PBEsol run on Hf₃ZrO₈ [P2/m], neutral V_O (site 4 of 4), relative to the pure elements, supercell of 24 atoms (remark: doubtful: it includes the strain energy of another functional's geometry) finished: defect formation energy = 7.21 eV
r²SCAN run on YScAl₂O₆ [R32] finished: mean electron mass = 4.75 m_e
PBEsol run on ZrTi₃N₄ [P4/mmm] finished: volume = 10.0 Å³/atom
PBE run on SnSi [I-4m2], (100) slab, film 13.4 angstroms in thickness finished: work function = 4.19 eV
PET-MAD-S 1.6 (machine-learned potential) run on AlN [Fm-3m], (110) surface, 10.1 Å film finished: surface energy = 3.44 J/m2
PBEsol run on Cs₃BiSbBr₉ [P3m1] finished: density = 4.594 g/cm³, mean distance to the nearest neighbour = 3.004 Å, lattice constant a = 7.887 Å, lattice constant c = 9.721 Å, mean distance from Bi to its 6 nearest neighbours = 2.841 Å, mean distance from Sb to its 6 nearest neighbours = 2.788 Å
PBEsol run on Au (gold) [I4/mmm] finished: volume = 17.4 Å³/atom; vs expt.: Au (Fm-3m): volume 16.88 Å³/atom (293 K, diffraction)
MACE-MPA-0 (machine-learned potential) run on InN (indium mononitride), Ga_In, 1 out of 18 finished: substitution energy = -0.88 eV
PBEsol run on alpha-cobalt metal [P6₃/mmc], (0001) slab, film 11.9 angstroms in thickness finished: density of states within about 0.2 eV of the Fermi level = 0.812 states/eV per atom, spin polarisation near the Fermi level = -63.08 %, largest spin moment on one atom = 1.796 μB
MACE-MPA-0 (machine-learned potential) run on thortveitite-type magnesium diarsenate, (110) slab, film 15.5 angstroms in thickness (remark: doubtful: the cells may differ in a second way, such as a distortion that only some of them made, so their differences needn't come from the stated change) finished: surface energy = 0.47 J/m2
LDA run on WMoSe4 [P-6m2], Cl substituting for Se (next to 3 Mo), under -1.6% of biaxial strain in the (0001) plane, 1 in 16 (remark: doubtful) finished: net spin moment of the cell = 0.001 μB, largest spin moment on one atom = 0.000 μB
PBEsol run on TiSiO₄ (titanium orthosilicate) [C2] finished: theoretical widest gap near the Fermi level = 3.696 eV, theoretical gap between filled and empty levels = 3.696 eV